DFT results

According to PBEsol+DMFT, Sc6RuTe2 (P-62m) has a calculated band gap of 0.0 eV.

According to DFT (r2SCAN), Ba3Mn2FeO9 (P3m1) ((0001) in-plane biaxial strain of -0.75%) has a calculated band gap of 0.0 eV.

According to hybrid DFT (HSE06), La2Ni2O5 (C2/c) has a calculated band gap of 2.4 eV.

According to DFT (PBEsol), Zr8Co3Cu (C222) ((010) in-plane biaxial strain of +1%, no out-of-plane cell relaxation) has a calculated band gap of 0.0 eV.

At the HSE12 level, C10H8As3O6V (C2) shows a calculated band gap of 2.8 eV.

According to OFR2, C6H10Br2N2Pt (P21/c) has a calculated band gap of 2.7 eV.

At the hybrid DFT (HSE06) level, CoPt3Ni2Si3 (Imm2) (+1% strain applied along the [001] axis) shows a calculated band gap of 0.0 eV.

At the DFT (PBEsol) level, Sc4ZrNi5 (P4/mmm) (under +1.5% shear between [001] and [100]) shows a calculated band gap of 0.0 eV.

According to PBEsol+D3(BJ)-ATM, MoAg4 (I4/mmm) has a calculated band gap of 0.0 eV.

At the hybrid DFT (HSE06) level, MgPb2ZnTe4 (P3m1) shows a calculated band gap of 1.3 eV.

According to hybrid DFT (HSE06), Rb3KIn4As4H4 (R3m) has a calculated band gap of 1.5 eV.

At the v2-sregTM level, MgHgZn3Te5 (Imm2) shows a calculated band gap of 1.1 eV.

At the DFT (r2SCAN) level, Sc3YN2 (P63/mmc) shows a calculated band gap of 0.0 eV.

According to DFT (r2SCAN), Ga3Al5N7P (P3m1) has a calculated band gap of 0.0 eV.

According to DFT (r2SCAN), Ni2Se (Cmcm) (-2% uniaxial strain along [001]) has a calculated band gap of 0.0 eV.

Experimentally, unstrained CaAl2S4 (Fddd) has a band gap of 4.63 eV (single crystal, 300 K, optical energy gap). At the GW (G₀W₀@r²SCAN) level, calcium thioaluminate (I422) (-1.6% strain applied along the [100] axis) shows a calculated band gap of 5.4 eV.